- LaZrZnCd (space group I4/mmm, no. 139): hybrid DFT (HSE06) heat of formation -0.19 eV atom⁻¹
- LuSbO4 (space group C2/m, no. 12): SevenNet-l3i5 (machine-learned potential) volume per atom 15.1 Å3/atom
- Pd7In (space group I4/mmm, no. 139): GFN1-xTB (tight binding) minimum optical phonon frequency ω_min at the Γ point (imaginary modes negative) 74.71 1/cm
- AuVO3 (space group R-3): DFT (PBEsol) average electron effective mass 1.96 mₑ
- Ir3PtSn8 (space group Pm-3m, no. 221): hybrid DFT (HSE06) volume per atom 21.5 Å3/atom
- La2O2Se (space group P-3m1), at 2 GPa: HSEsol calculated direct gap E_g,dir 3.582 eV
- Ta2NbAsP2 (space group Amm2, no. 38): DFT (r2SCAN) volume per atom 16.4 Å3/atom
- Mn5Al (space group P4/mmm, no. 123): DFT (r2SCAN) (remark: doubtful) heat of formation -0.01 eV atom⁻¹
- ordered InAs0.5P0.25Sb0.25 (space group I-4, no. 82): PET-OMAD-S+D3(BJ) (machine-learned potential) volume per atom 28.0 Å3/atom
- Rb2Na2TiTe4 (space group C222, no. 21): DFT (LDA) harmonic average of the effective mass of holes over crystal directions 0.892 mₑ
- BaPt4In (space group F-43m, no. 216): PET-OMat-S (machine-learned potential) (remark: without LO-TO splitting) highest Γ-point phonon frequency 179 1/cm
- HfAuAl (space group F-43m, no. 216): PET-MAD-S 1.6 (machine-learned potential) volume per atom 20.3 Å3/atom
- Na2TlInF6 (space group R3, no. 146), [0001], [11-20] shear strain component = +4.5%: r²SCAN+D4 ⟨ε_∞⟩ 2.358, n_∞ (orientational average) 1.536
- Y3Sc2InN6 (space group P4/mmm, no. 123): HSE12 bulk modulus B 188 GPa
- Ba2BN2I (space group R-3m, no. 166): DFT (PBEsol) volume per atom 26.2 Å3/atom
- Mg2Pt3As (space group R-3m): SevenNet-0 (machine-learned potential) minimum optical phonon frequency ω_min at the Γ point (imaginary modes negative) -26.99 1/cm
- Sr2Cu2HfSe5 (space group C2/m, no. 12): MACE-MPA-0 (machine-learned potential) heat of formation -1.27 eV atom⁻¹
- Pt2Al3 (space group P-3m1): r²SCAN-L DOS near E_F (about ±0.2 eV) 0.174 states/eV per atom
- MnIn (space group P6/mmm, no. 191), +2% axial strain in the [11-20] direction: HSE12 DOS near E_F (about ±0.2 eV) 0.352 states/eV per atom, spin polarization P close to the Fermi level -13.37 %, largest local magnetic moment (spin contribution) 4.433 Bohr magnetons, strain energy E_s 1.239 meV/atom, uniaxial stress (tension positive) 1.196 GPa
- FrCdCl3 (space group Pm-3m): DFT (r2SCAN) heat of formation -1.77 eV atom⁻¹
- Ba2ZrPbO6 (space group Fm-3m, no. 225), +0.5% axial strain in the [111] direction: hybrid DFT (HSE06) calculated VBM–CBM gap 3.82 eV
- Li2CdSnS4 (space group I-42m, no. 121), (001) biaxial strain, ε = +1.5%: PBEsol+D3(BJ) volume per atom 21.6 Å3/atom [experiment: unstrained Li2CdSnS4 (Pmn21): volume 22.48 Å³/atom (296 K, diffraction)]
- ordered Cs0.5Na0.5MgP (space group P4mm, no. 99): M05-2X calculated VBM–CBM gap 3.47 eV
- Th3As4 (space group R-3m): mTASK calculated VBM–CBM gap 0.41 eV [experiment: Th3As4 (I-43d): band gap 0.43 eV (experimental value quoted from the Gmelin handbook)]
- WTaSi2 (space group P-6m2, no. 187): DFT (PBEsol) calculated VBM–CBM gap 0.00 eV
- LaRh2B2P (space group I4/mmm, no. 139): DFT (PBEsol) volume per atom 14.7 Å3/atom
- ordered Sc0.25In0.25Ga0.5N (space group I-4, no. 82): DFT (PBEsol) calculated VBM–CBM gap 1.92 eV
- InSbSSe2 (space group P3m1), +3% shear strain between [11-20] and [1-100]: PET-OMAD-S+D3(BJ) (machine-learned potential) (remark: without LO-TO splitting) highest Γ-point phonon frequency 237 1/cm
- half-Heusler HfRhBi, using the HfRhSb cell parameters: DFT (PBEsol) (remark: doubtful) static dielectric constant κ 23.8
- gamma-SrRh2As2, +2.4% axial strain in the [001] direction: OFR2 volume per atom 19.7 Å3/atom
- ordered Ga0.5Al0.5N (space group R3m, no. 160), -0.5% axial strain in the [11-20] direction: DFT (r2SCAN) strain energy E_s 0.310 meV/atom, uniaxial stress (tension positive) -1.635 GPa
- NaGeO6I (space group P312, no. 149), (0001) biaxial strain, ε = -3%: PET-OMat-S (machine-learned potential) volume per atom 12.7 Å3/atom